DFT results

thermal ALD of RhAl on Al/Rh-terminated RhAl(110) from [RhCl(CO)2]2, then Al(CH3CH(CH2)CH3)3, doses: 10 Pa for 2 s then 100 Pa for 10 s, with 5 s purges by a mean-field microkinetic model on rev-vdW-DF2 (worse than guessing on published processes) (remark: this model missed its lab check; growth from the precursor alone may be false; the model has no sink for the precursor's carbon, so any that stays limits growth; unlimited, CVD-like growth from an endless supply of gas, off the film's composition, with solid C favoured; the co-reactant alone keeps depositing its own metal) => net Al loading per cycle at T = 400 °C 1500 atoms/nm², net Rh loading per cycle at T = 400 °C 160 atoms/nm²
initially bare Al(111), after adsorbing 3.6 F per nm², 0.83 nm² cell by r2SCAN+rVV10 (remark: a rebuilt layer, which a real surface needn't reach; from a provisional projection) => average back-bond ICOHP to Al before surface modification (bonds that stay intact, surface Al that receives 1 added F) -1.97 eV, post-modification mean ICOHP of surviving Al-Al back bonds at surface Al bonded to 1 added F -1.77 eV
the Σ67 (337)[1-10] symmetric tilt grain boundary in diamond-cubic C by r2SCAN (remark: not checked against measurements; a lower structure may exist) => GBE (grain boundary energy) 3.333 J m⁻², grain boundary excess volume per unit area 0.36 Å
surface reaction CCHCHCHC(ads) + O(ads) → CCHCCHC(ads) + OH(ads) on Ru(0001) by optB88-vdW//rev-vdW-DF2 (remark: not checked against measurements) => reaction energy with each species adsorbed separately 1.40 eV
zinc blende GaN with Zn on 16.7% of the cation sites and Zr on 16.7% of the cation sites, stress-free, one quasi-random Ga32Zn8Zr8N48 cell by HSE06 on r2SCAN+rVV10 geometries (remark: not checked against measurements; sensitive to the k-mesh or electronic state) => energy relative to the wurtzite-type (B4) structure 20.9 meV per formula unit
Heusler ScCu2In (space group Fm-3m) by r2SCAN => lattice constant a 6.363 Å [experimental value: a = 6.362 Å (diffraction)]
Sn at the Rh/α-Al2O3 coincidence phase boundary, (111) plane of Rh against the Al-terminated (0001) plane of α-Al2O3, energetically preferred site, 0.75 nm² of interface per solute atom, 3:1 surface cells matched at 30°, mismatch strain of -2.2% and -2.2% taken up by Al2O3 by r2SCAN (remark: an idealized interface, with no sites tried inside the Al2O3; a lower structure may exist; a lower, rearranged form isn't counted; the host has moments that may be an artifact) => distance from the Sn solute to the nearest Rh atom 2.72 Å, net Bader charge of the Sn solute 0.94 e, volume of the Voronoi polyhedron around the Sn solute 14.5 Å³
methylated a-SiO2 (SiOCH model) with 2.8 Si-CH3 and 1.4 OH per nm², Ge2H6 adsorbed, 1.45 nm² periodic slab, gas held at 10 Pa by transition-state theory on ωB97M-V//r2SCAN+rVV10 (remark: not checked against measurements; one patch of a glass that a learned potential made; the slab may have a lower form) => log₁₀ of the equilibrium fractional surface coverage of the undissociated molecule at 250 °C, reactions excluded -7.8
one Ti atom adsorbed on free-standing monolayer h-BN with a six-atom (one-ring) hole whose 6 rim atoms are each capped by one H, at the relaxed adatom position by r2SCAN+rVV10 => Bader charge of Ti 0.42 e, μ_Ti (Hirshfeld) 3.21 Bohr magnetons, net magnetic moment (spin) 4 Bohr magnetons, shortest Ti–B distance d_min 2.40 Å, shortest Ti–N distance d_min 2.46 Å
the reaction SiH2F* → SiHF* + H* on Si-terminated MnP-type RhSi(011) (axes b < a < c) by r2SCAN+rVV10//rev-vdW-DF2 (remark: the same calculation in rev-vdW-DF2 missed its lab check; the saddle is mainly another motion than the bond's breaking) => reaction barrier measured from the adsorbed reactant 0.15 eV
In-Ga-O in the amorphous phase (In:Ga at. ratio 1:1), Ga atom (bonded to 4 O; 3.48 Å from the defect) at an O vacancy holding one H (charge +1; as H on metal; the missing O was bonded to 2 In and 2 Ga; nearest metals In at 2.2 Å, Ga at 2.4 Å, Ga at 2.4 Å, In at 2.8 Å and Ga at 3.4 Å) by HSE06 on r2SCAN geometries (remark: such values missed their lab check; a learned potential made the glass) => gallium-71 quadrupolar coupling C_Q -15.0 MHz
SiH3F adsorbed on δ-Ni2Si(100) (b < a < c setting) with Ni termination by rev-vdW-DF2 => shortest adsorbate-to-substrate Si–Ni bond distance 2.32 Å, shortest adsorbate-to-substrate H–Ni bond distance 1.52 Å, F-Si bond length of the adsorbed species 1.62 Å, length of the longest Si-H bond within the adsorbed species 1.80 Å
Y- and F-doped o-ZrO2 (Pca2₁), Y on 6.25% of cation sites and F on 3.12% of anion sites, zero external stress, random alloy modelled by one Zr30Y2O62F2 SQS by PBEsol => mean static relative permittivity at constant strain 25.7, static dielectric tensor component ε11 at fixed strain, with 1 along the long axis a 22.0, ε22(0), electronic plus ionic, at fixed strain 27.9, low-frequency dielectric constant along [001], the polar axis, at constant strain 27.1
restructured clean m-HfO2(001) after adsorption of 2.8 HCl molecules per nm², 1.05 nm² supercell by rev-vdW-DF2//r2SCAN+rVV10 => ΔV_vac relative to the unmodified surface, referenced to the bulk-like potential in the slab interior 0.06 eV
H2* + O* → OH* + H* step on the Si-terminated (112) facet of tetragonal MoSi2 by r2SCAN+rVV10//rev-vdW-DF2 (remark: not checked against measurements) => reaction energy with each species adsorbed separately -1.14 eV
gaseous n-C3F7, name: heptafluoropropyl radical by ωB97M-V//ωB97X-D3(BJ) => C 2p character of the vertically ionized orbital 58 %, F 2p character of the vertically ionized orbital 27 %, C 2s character of the vertically ionized orbital 10 %, hole-orbital weight outside the occupied free-atom shells (vertical ionization) 6 %, r_rms of the orbital vacated on vertical ionisation 1.4 Å
amorphous InGaZnO4, O atom (bonded to 1 In and 2 Ga; 3.11 Å from the defect) (the higher in coupling of 2 such) at an O vacancy holding one H (charge -1; as H on metal; the missing O was bonded to 3 In and 1 Zn; nearest metals Zn at 1.6 Å, In at 1.9 Å, In at 2.4 Å, In at 2.4 Å and Ga at 3.5 Å) by LAK on r2SCAN geometries (remark: such values missed their lab check; a learned potential made the glass; metals trap two of the electrons, and in HSE06 such forms are almost never as stable as charge +1) => nuclear quadrupole coupling constant C_Q of ¹⁷O 4.75 MHz
aqueous equilibrium [MoO3(OH)]⁻ + C3H6O3 ⇌ [MoO2(C3H4O3)(OH)(H2O)]⁻, ligand, in any protonation state: L-lactate by PBE0-D3(BJ)/SMD//B3LYP-D4 with no outer waters (remark: not checked against measurements, and ωB97M-V/SMD's mean absolute error on binding constants is 8.1 log units) => common logarithm of the reaction equilibrium constant at 25 °C 0.6
the reaction SiH2F* → SiHF* + H* on Si-terminated C54-TiSi2(111) by optB88-vdW//rev-vdW-DF2 (remark: the same calculation in rev-vdW-DF2 missed its lab check) => reaction barrier measured from the adsorbed reactant 0.28 eV
hexagonal Al5W (space group P6322), C_i defect by r2SCAN => defect relaxation volume (216-site supercell) 8.0 Å³, nearest defect atom–Al distance 1.97 Å
C at the coincidence interface of Cu(111) with C-terminated 3C-SiC(-1-1-1), solute on an Cu site, 0.4 Å from the interface, 0.72 nm²/solute, 13:9 matched surface cells, rotated 13.9°, SiC strained by -1.4%/-1.4% by r2SCAN (remark: not checked against measurements; an idealized interface, with no sites tried inside the SiC; the solute relaxes over 1 Å off that site) => solute segregation energy, referenced to an interstitial site in bulk Cu (negative values favour segregation) -0.09 eV
transition state of the gas-phase reaction Si(OCH3)3(CH2CH2CH3) + Si(OH)3(Si(OH)3) → Si(OCH3)2(Si(OH)3)(CH2CH2CH3) + Si(OH)3(OCH3), singlet path; second reactant: a molecular model of an oxygen vacancy, which is an Si-Si bond; surface modeled: silica by ωB97X-D3(BJ) => magnitude of the imaginary wavenumber 141 cm^-1, Si–Si distance (additional bond between the reactants) 3.00 Å, Si–Si Mayer bond order (additional bond between the reactants) 0.14, q_Hirshfeld (first reactant fragment) 0.22 e
bare W(110), reaction AcOH → C2H3O2* + H* (by C-H scission; AcOH = acetic acid), 1.13 nm² cell by optB88-vdW//r2SCAN+rVV10 (remark: r2SCAN+rVV10 missed its lab check on barriers; the adsorbed molecule has a nearly broken bond) => reaction barrier from the adsorbed state 0.99 eV
w-aluminium nitride, P_N defect, charge +3, spin 1/2, about C1 symmetry, nucleus: Al with 3 N at 1.83 to 1.86 Å and 1 P at 2.49 Å, 2.49 Å from the atom with the most spin by DD-PBE0 on HSE06 geometries (remark: a lower, rearranged state exists) => ²⁷Al nuclear quadrupole coupling constant (NQCC) 20.8 MHz, spin density integrated over the atom's Voronoi cell 0.054 electrons
the reaction 3 Rh(acac)(CO)2(g) + 8 SiH2I2(g) → Rh3Si4(s) + 4 SiI4(g) + 3 CH3CCH(g) + 3 CH2CO(g) + 6 CO(g) + 13/2 H2(g) + 3 H2O(g), acac: acetylacetonate by ωB97M-V with measured sublimation enthalpies and rev-vdW-DF2's formation energy of the solid (remark: this method missed its lab check) => 298 K reaction enthalpy 3.62 eV
an N vacancy near the interface of pseudomorphic Al0.25Ga0.75N on GaN(0001), 6.0 Å into the Al0.25Ga0.75N from interface 1, the Ga face, (0001), of GaN against Al0.25Ga0.75N, at a site bonded to 1 Al + 3 Ga by HSE06 (remark: one site in one model; one charge is only metastable; this method missed its lab check) => Fermi level position above the Al0.25Ga0.75N VBM where the stable charge state changes between 0 and -1 3.58 eV, Ec − E(0/-1), Al0.25Ga0.75N 0.14 eV
O diffusion along the coincidence interface of Mo(110) with Ta-terminated WC-type TaN(0001), 15:14 heterointerface supercell, azimuthal angle 0.4°, misfit strain of 1.4% and -0.7% accommodated in TaN by RPBE (remark: the same calculation in r2SCAN missed its lab check; an idealized interface) => activation energy for diffusion along [-111] (including any defect formation energy) 1.92 eV, activation energy for diffusion along [1-12] (including any defect formation energy) 1.54 eV
an extra Ba atom in hydrogenated amorphous silicon nitride (SiN:H) with 20% H, mean over cells' lowest sites by HSE06 on r2SCAN geometries (remark: not checked against measurements; the glass is a bond-switching model; the guest binds to a flaw of the glass in some cells) => ε(2+/0) − Ev 2.44 eV
Sn replacing Ga, plus added H, near the interface of an amorphous Al2O3 layer on amorphous InGa3Zn2O8, 0.7 Å from interface 1 on the amorphous InGa3Zn2O8 side by HISS (remark: one site in one model; includes a wider rearrangement of the stack; not checked against measurements) => binding energy of H relative to a free H atom (positive if bound), Fermi level at the CBM of amorphous InGa3Zn2O8 2.75 eV
(110) surface of ZnF2, reaction Zn* + F* + Hacac(g) → Zn(acac)* + HF(g) at a top Zn atom (originally bonded to 5 F), 1.65 nm² supercell by ωB97M-V//r2SCAN+rVV10 (remark: not checked against measurements) => ligand uptake energy (negative = exothermic) -0.49 eV
In-Ga-O in the amorphous phase (In:Ga at. ratio 3:1), In atom (bonded to 6 O; 3.36 Å from the defect) at an O vacancy holding one H (charge +1; as H on metal; the missing O was bonded to 1 In and 2 Ga; nearest metals Ga at 2.1 Å, In at 2.3 Å, Ga at 2.7 Å, Ga at 3.3 Å and In at 3.5 Å) by r2SCAN (remark: such values missed their lab check, which had only other elements; a learned potential made the glass) => ¹¹⁵In quadrupolar coupling constant C_Q 181 MHz, quadrupole asymmetry parameter η 0.55
aqueous equilibrium [La(H2O)9]³⁺ ⇌ [La(OH)(H2O)7]²⁺ + H2O + H⁺ by ωB97M-V/C-PCM//B3LYP-D4 with no outer waters and a literature proton hydration energy (remark: the same calculation in ωB97M-V/SMD missed its lab check) => −log Ka at 25 °C 7.9